First-principles data

CaAuGaO<sub>4</sub> (P2<sub>1</sub>/c) by r2SCAN meta-GGA => energy of formation -1.76 eV/atom
NaCr<sub>3</sub>O<sub>8</sub> (C2/m) by r2SCAN+U => energy of formation -1.92 eV/atom
caesium metaphosphate (P2<sub>1</sub>/c) by r2SCAN0 => energy of formation -2.50 eV/atom; vs experimental value: formation enthalpy -2.573 eV/atom (298.15 K, National Bureau of Standards evaluation)
ZrSbAs (Pnma) by r2SCAN+rVV10 => energy of formation -0.81 eV/atom
ScHf2N (P2/m) by r2SCAN meta-GGA => energy of formation -1.06 eV/atom
Na6BaI8 (Fm-3m) by r2SCAN meta-GGA => energy of formation -1.57 eV/atom
CdTh<sub>4</sub>Te<sub>3</sub> (Im-3m) by r2SCAN+rVV10 => energy of formation -0.88 eV/atom
Cu<sub>2</sub>PtSi (Cmcm) by r2SCAN meta-GGA => energy of formation -0.26 eV/atom
VWSn<sub>2</sub> (P2/c) by r2SCAN meta-GGA => energy of formation -0.01 eV/atom
SrMoFe (P4/nmm) by r2SCAN meta-GGA => energy of formation 0.46 eV/atom
BaVAg6 (P4/nmm) by r2SCAN meta-GGA => energy of formation 0.07 eV/atom
Hf3Co4Pd2In3 (I4/mmm) by r2SCAN meta-GGA => energy of formation -0.46 eV/atom